Simulation summary

- ordered AgI₀.₇₅Cl₀.₂₅ (space group Pm-3m): DFT (PBEsol) formation energy -0.32 eV/atom
- barium tungstate (space group P2₁/m): HSE06+BSE binding energy of the lowest direct exciton 0.813 eV, energy of the lowest bright exciton 3.050 eV, refractive index at 589 nm with excitons 2.208; vs experiment: BaWO4 (I41/a): refractive index 1.84
- Rb2CdF4 (space group I4/mmm), +0.8% biaxial strain in the (001) plane: HSE06+BSE binding energy of the lowest direct exciton 1.559 eV, energy of the lowest bright exciton 5.420 eV, refractive index at 589 nm with excitons 1.554
- V₆N (space group P-31m), at the lattice parameters of Mn₆N: DFT (PBEsol) lowest optical phonon at the zone centre (negative if imaginary) -172.7 cm⁻¹